Computed values

| compound | symmetry | theory | remark | result | measured |
|---|---|---|---|---|---|
| GdB₂ | Fd3̄m | DFT (r2SCAN) | - | magnetic moment 2.4 μ_B/atom | - |
| YMo₂Ga₄ | I4/mmm | DFT (r2SCAN) | - | formation energy from the elements -0.4 eV per atom | - |
| Cs2NaMnCl6 | I4/mmm | r2SCAN+rVV10 | - | largest atom-resolved magnetic moment 3.63 μ_B; saturation magnetization 0.17 T; ferromagnetic stabilization energy relative to the lowest competing magnetic order 4.5 meV per magnetic atom | - |
| Rb₂LiCuCl₄ | Fddd | DFT (PBE) | - | volume 28 Å3/atom | - |
| LaMn₂SiC | Cmcm | DFT (r2SCAN) | - | calculated band gap 0.0 eV | - |
| Cs₉Ni₈O₁₇ | Imm2 | r2SCAN+U | - | volume 22 Å3/atom | - |
| Cs2TlBiF6 | Fm-3m | mBJ | - | calculated mBJ band gap indirectness (E_dir − Eg) 0.00 eV | - |
| NaMn₂HO₂ | Cc | DFT (r2SCAN) | - | degree of spin polarisation of a current flowing in the best direction 0.0 %; largest altermagnetic band splitting 0.00 eV; average altermagnetic (AM) splitting of opposite-spin bands 0.000 eV; E(lowest non-altermagnetic order) − E(lowest altermagnetic order) -13.9 meV per magnetic atom | - |
| Be(BF₄)F | P2₁2₁2₁ | DFT (r2SCAN) | - | mass density 2.38 g cm⁻³; energy above the convex hull of competing phases 8 meV per atom; energy of cohesion 5.26 eV per atom | - |
| CsTaF₆ | R3̄m | DFT (PBE) | - | volume 21 Å3/atom | - |
| Na₆BiH₂Br | P6₃/mmc | r2SCAN+rVV10 | - | calculated band gap 2.0 eV | - |
| La2IrSi2 | Fdd2 | DFT (PBE) | - | formation energy from the elements -0.8 eV per atom | - |
| BaMnS₂ | Cmcm | r2SCAN+rVV10 | - | mass density 4.27 g cm⁻³; energy of cohesion 4.78 eV per atom | BaMnS2 (SrZnO2 type, Pnma): density = 4.19 g/cm³ (X-ray diffraction) |
| MnTcO₃ | R3 | r2SCAN+U | - | formation energy from the elements -1.8 eV per atom | - |
| Rb₂HgF₄ | P4/mmm | hybrid DFT (HSE06) | - | volume 19 Å3/atom | - |
| Cu₂SnTe₃ | Cc | hybrid DFT (HSE06) | - | calculated band gap 0.3 eV | - |
| K₃SbS₄ | Cmc2₁ | DFT (PBE) | - | volume 31 Å3/atom | volume = 29.12 Å³/atom (diffraction) |
| LaMnI | P-3m1 | r2SCAN+rVV10 | - | largest atom-resolved magnetic moment 3.60 μ_B; saturation magnetization 0.00 T; magnitude of the spin polarisation P at the Fermi energy 0.0 %; ferromagnetic stabilization energy relative to the lowest competing magnetic order -307 meV per magnetic atom | - |
| NaTi₂VSe₄ | C2/m | DFT (r2SCAN) | - | largest atom-resolved magnetic moment 2.46 μ_B; saturation magnetization 0.00 T; magnitude of the spin polarisation P at the Fermi energy 0.0 %; ferromagnetic stabilization energy relative to the lowest competing magnetic order -44 meV per magnetic atom | - |
| CrO(SO₄) | C2/c | r2SCAN+U | the magnetic order is undecided | largest atom-resolved magnetic moment 1.81 μ_B; saturation magnetization 0.00 T; magnitude of the spin polarisation P at the Fermi energy 0.0 %; ferromagnetic stabilization energy relative to the lowest competing magnetic order -1.5 meV per magnetic atom | - |
| NaSnBi | P63mc | hybrid DFT (HSE06) | - | magnetic moment 0.0 μ_B/atom | - |
| ZnVP2O7 | P21/c | r2SCAN+U | - | calculated lowest direct bandgap 2.36 eV | - |
| ScTiNiB₆ | Pmma | DFT (r2SCAN) | - | formation energy from the elements -0.7 eV per atom | - |
| ordered Cs₀.₅Li₀.₅ZnBr₃ | P1 | r2SCAN+rVV10 | - | magnetic moment 0.0 μ_B/atom | - |